Simulation summary

crystal  symmetry  expt.  functional  volume [Å³/atom]
TbN  Fm-3m  volume 15.01 Å³/atom (diffraction)  HSEsol  14.6